Computed values

Within DFT (r2SCAN), MnFeSi₈ (space group Cmmm) is found to have an average volume per atom of 14 Å³/atom.
Ba₂Ni₂SnSbGe₄ (space group Amm2) was studied in DFT (r2SCAN), where its volumetric mass density equals 6.905 g/cm³, its average nearest-neighbor distance ⟨dNN⟩ equals 2.684 Å, its unit-cell edge length a equals 6.563 Å, its unit-cell parameter b equals 6.549 Å, its lattice parameter c equals 10.33 Å and its mean Ni-site bond distance (CN = 5) equals 2.498 Å.
Within DFT (r2SCAN), BaScAgS2Se (space group Cmcm) (at 2 GPa) is found to have a calculated band gap of 1.4 eV.
Experiment gives CoSi2 (Fm-3m) a volume of 12.87 Å³/atom (diffraction). fluorite-type CoSi₂ was studied in OFR2, where its average volume per atom equals 12 Å³/atom.
Cu₂SiSe₃ (space group Imm2) was studied in DFT (LDA), where its average volume per atom equals 20 Å³/atom.
Hf₂Ti₂CN₃ (space group Pmmm) was studied in PET-MAD-S 1.6 (machine-learned potential) (remark: without LO-TO splitting), where its highest Γ-point phonon frequency equals 679 cm⁻¹.
HgAl₄Sb₄S (space group R3m) was studied in DFT (r2SCAN), where its average volume per atom equals 29 Å³/atom.
Within HSEsol, TiCu₄ (space group I4/m) is found to have a calculated band gap of 0.0 eV.
LaMnSi (space group P4/nmm) was studied in WC, where its calculated band gap equals 0.0 eV.
Within BLYP, MgZn₄S₃Te₂ (space group Imm2) is found to have a calculated band gap of 1.1 eV.
Mg₂GaSi (space group C2) was studied in hybrid DFT (HSE06), where its calculated band gap equals 0.0 eV.
Within G0W0+BSE, CaSnF6 (space group P312) (at 4 GPa) is found to have a lowest direct exciton binding energy of 2.509 eV, an excitation energy of the lowest-lying bright excitonic state of 7.637 eV and a RI at 589 nm (incl. excitons) of 1.482.